Calculated properties

formula; space group; case; method; remark; result; experiment
LuBi3O6; R-3; Pb on Bi's site; the study of a defect (r2SCAN, along one configuration coordinate); -; "defect Huang-Rhys factor S 18.0; width of the acceptor-related luminescence band at room temperature 0.587 eV"; -
ThGa2; I41/amd; (103) surface; r2SCAN; -; vacuum work function 4.11 eV; -
Zn4V2O9; P2_1, No. 4; sodium replacing zinc (Na_Zn); the study of a defect (r2SCAN, against HSE06's band edges, with one trapped carrier's self-interaction removed); -; formation energy of the defect with the Fermi level at mid-gap, under growth conditions that favour it 0.70 eV; -
MnP-type PdSi; -; -; LDA; -; "modulus of rigidity 71 GPa; Young's modulus E 188 GPa"; -
Pb4(CO3)Cl6·H2O; P2_1/m, No. 11; (1 1 0) surface plane; r2SCAN+rVV10; -; "ionisation potential from a semi-local functional 7.32 eV; electron affinity E_ea calculated with a semilocal XC functional 3.38 eV"; -
MoRu3; P63/mmc; (20-21) surface; r2SCAN; -; vacuum work function 4.79 eV; -
Ba3Nb2S7; I4/mmm, No. 139; -; r2SCAN+rVV10; -; "modulus of rigidity 38 GPa; Young's modulus E 98 GPa"; -
Y2Cl3; C2/m; -; HSE06; -; calculated E_g 1.24 eV; optical gap = 1.14 eV (at room temperature, from optical reflectance, on a pressed powder)
Co3Sn7; Im-3m; (100) surface, no spin; r2SCAN; -; vacuum work function 4.46 eV; -
Heusler ScPd2Al; Fm-3m; neutral Pd vacancy, Pd-rich; r2SCAN; -; formation enthalpy 1.51 eV; -
Bi3In3Se8; R-3m; -; r2SCAN+rVV10; -; formation energy -0.46 eV per atom; -
NiRhP; P4/nmm, No. 129; -; r2SCAN; -; "Wulff-shape surface energy Σγ_hkl A_hkl/ΣA_hkl 1.75 J m⁻²; relative area of the most exposed facet family in the Wulff construction 43 %; flatness of the equilibrium crystal shape 1; elongation of the Wulff shape 1.25; Wulff shape sphericity Ψ 0.95; formation energy ΔE_f for a 5 nm crystallite -0.545 eV per atom"; -
AgSc5S8; F-43m, No. 216; -; r2SCAN; -; average volume per atom 22.1 Å^3/atom; -
Pb6O(BO3)3Br; Pbcm, No. 57; -; r2SCAN+rVV10; -; average volume per atom 16.7 Å^3/atom; -
AgGaTeSe; Cc, No. 9; -; r2SCAN+rVV10; -; formation energy -0.40 eV per atom; -
PtIn; C2/m; (10-1) surface; r2SCAN; -; surface energy per unit area 1.19 J m⁻²; -
BiGeTe3; R-3; -; r2SCAN; -; average volume per atom 35.7 Å^3/atom; -
Na2Mg2O3; P2_1/c, No. 14; (1 0 -2) surface plane; r2SCAN; -; valence band maximum below the vacuum level 4.32 eV; -
quartz-type BAsO4; P3121; -; r2SCAN; -; bulk modulus 87 GPa; BAsO4 (I-4): bulk modulus = 49 GPa (powder, high-pressure X-ray diffraction)
LaRhGe; Pnma, No. 62; -; PBEsol; -; bulk modulus 109 GPa; -
BiSnO2Cl; Cmcm, No. 63; -; r2SCAN+rVV10; with spin-orbit coupling; energy relative to competing phases 111 meV per atom; -
Pt2Si; I4/mmm; -; r2SCAN; -; "theoretical density 14.99 g/cc; energy relative to competing phases -73 meV per atom; atomization energy per atom 6.11 eV per atom; D(E_F) 0.23 per eV per atom"; density = 16.268 g/cm³ (X-ray)
Sr6Pt; Pnma; (010) surface; r2SCAN; -; hydrogen adsorption energy calculated with the r²SCAN functional -0.755 eV; -
HfTiIr; Imma, No. 74; (1 0 1) surface plane; r2SCAN; -; surface energy per unit area 2.45 J m⁻²; -